Computed values

r²SCAN predicts that B3NO6 (space group P1, triclinic) has a volume of 12.4 Å³ per atom.

r²SCAN predicts that Sr-åkermanite (strontium magnesium disilicate) (space group P-421m, tetragonal) has a volume of 13.8 Å³ per atom. In the lab, it shows a volume of 13.81 Å³/atom (293 K, diffraction).

r2SCAN+rVV10 gives Sc2Ge2TeF13 (space group P21/c, monoclinic) a volume of 13.3 Å³ per atom.

r2SCAN+U gives CsFeSiO4 (space group F-43m, cubic) a volume of 18.5 Å³ per atom.

r²SCAN predicts that manganese cobalt silicide (Mn2CoSi3) (space group P212121, orthorhombic) has a volume of 11.3 Å³ per atom.

r2SCAN+U predicts that YTiO3 (space group P-1) has a volume of 12.6 Å³ per atom. In experiments on YTiO3 (Pnma), the volume is 11.55 Å³/atom (293 K, diffraction).

r2SCAN+rVV10 gives Sc3AsO6 (space group P-1, triclinic) a volume of 12.1 Å³ per atom.

r²SCAN predicts that the Ni-Pd-Cu-Au compound NiPd2Cu2Au (space group P4/mmm, tetragonal) has a volume of 13.6 Å³ per atom.

r2SCAN+U predicts that molybdenum oxide (Mo4O11) (space group Pc, monoclinic) has a volume of 15.1 Å³ per atom. In experiments on Mo4O11 (Pna21), the volume is 15.03 Å³/atom (diffraction).

r²SCAN gives TiMn2C (space group P4/nmm) a volume of 12.1 Å³ per atom.

r²SCAN gives barium strontium yttrium sulfide (BaSrY2S5) (space group Pnma, orthorhombic) a volume of 26.4 Å³ per atom.

r²SCAN gives gold gallium zirconium oxide (AuGaZrO4) (space group P-1, triclinic) a volume of 12.9 Å³ per atom.

r²SCAN gives technetium germanide (Tc9Ge) (space group Amm2, orthorhombic) a volume of 14.2 Å³ per atom.

HSE gives Be4Mn2B2O11 (space group Cc, monoclinic) a volume of 7.7 Å³ per atom.

HSEsol predicts that cesium protactinium selenide (CsPaSe3) (space group Cmcm, orthorhombic) has a volume of 32.8 Å³ per atom.

r²SCAN predicts that the Sc-Mg-Ni compound ScMgNi5 (space group P1, triclinic) has a volume of 12.7 Å³ per atom.